Simulation summary

According to DFT (PBEsol), CoNd2O4 (I4/mmm, #139) has a volume of 12.5 Å³ per atom. At the HSE06 hybrid DFT level, Sr2RuAlO6 (Fm-3m) (remark: not the ground state) shows a volume of 11.4 Å³ per atom. According to MACE-MPA-0+D3(BJ) (machine-learned potential), LiPO2 (P21/m, #11) has a volume of 11.9 Å³ per atom. According to DFT (PBEsol), L12 Fe3Ga (Pm-3m) (+1% uniaxial strain along [110]) has a volume of 11.7 Å³ per atom. In experiments on unstrained Fe3Ga (Pm-3m), the volume is 12.67 Å³/atom (diffraction). At the LAK level, MoW3O12 (I4mm, #107) shows a volume of 14.3 Å³ per atom. According to rVV10, C6Cl4S4 (P21/c, #14) (under uniaxial strain of +1.2% in the [001] direction) has a volume of 19.6 Å³ per atom. At the HSE06 hybrid DFT level, WScN3 (C2/m, #12) shows a volume of 12.8 Å³ per atom. According to DFT (PBEsol), Al2MoTi3 (P-3m1, #164) has a volume of 15.6 Å³ per atom. At the HSE06 hybrid DFT level, PtTe2 (P-3m1, #164) ((0001) biaxial strain, ε = -1%) shows a volume of 25.1 Å³ per atom. Experiment gives unstrained PtTe2 (P-3m1) a volume of 24.43 Å³/atom (diffraction). At the SevenNet-0 (machine-learned potential) level, HMgOF (Pmn21) shows a volume of 9.1 Å³ per atom. Measurements on HMgOF (Pnma) find a volume of 9.10 Å³/atom (diffraction). According to r²SCAN+rVV10, Sn3HfS6Se2 (P3m1, #156) has a volume of 23.8 Å³ per atom. At the MACE-MPA-0 (machine-learned potential) level, NbGeSi2O8 (Pm, #6) shows a volume of 9.6 Å³ per atom.